First-principles data

revPBE+D3 predicts that Ba2ZnSi2O7 (C2/c, #15) has a clamped-ion dielectric permittivity ε(∞) of 3.15.
r²SCAN predicts that zircon-type YVO4 (on the r2SCAN+D4 structure) has a clamped-ion dielectric permittivity ε(∞) of 3.97.
HSEsol predicts that rocksalt CdO has a clamped-ion dielectric permittivity ε(∞) of 5.21. As measured, CdO (Fm-3m) has an electronic permittivity of 5.4.
r²SCAN with independent particles and r²SCAN's gap predicts that oldhamite (CaS) (on the r2SCAN structure) has a clamped-ion dielectric permittivity ε(∞) of 4.85.